NaIn (Fd-3m): calculated and measured properties

Volume. Calculations give 23.07 Å³/atom with DFT-LDA, 24.54 Å³/atom with r2SCAN meta-GGA, 25.96 Å³/atom with DFT (PBE), 24.75 Å³/atom with AM05+SOC, 23.84 Å³/atom with PBE+D3(BJ), 26.28 Å³/atom with SevenNet-l3i5 (machine-learned potential), 26.26 Å³/atom with PET-OMat-S (machine-learned potential), 24.57 Å³/atom with r2SCAN+SOC, 24.43 Å³/atom with PET-OMAD-S (machine-learned potential), 25.86 Å³/atom with optB88-vdW, 24.06 Å³/atom with r2SCAN+rVV10, 25.85 Å³/atom with MACE-MPA-0 (machine-learned potential) and 24.43 Å³/atom with DFT (PBEsol). Experiment gives 24.63 Å³/atom (diffraction).

Lattice constant a. Calculations give 7.312 Å with DFT (PBEsol) and 7.461 Å with DFT (PBE). In the lab it is 7.297 Å (B32 (NaTl type)).

Density. Calculations give 4.408 g/cm³ with DFT (PBE), 4.66 g/cm³ with r2SCAN meta-GGA, 4.683 g/cm³ with DFT (PBEsol) and 4.76 g/cm³ with r2SCAN+rVV10. Experiment gives 4.7 g/cm³ (B32).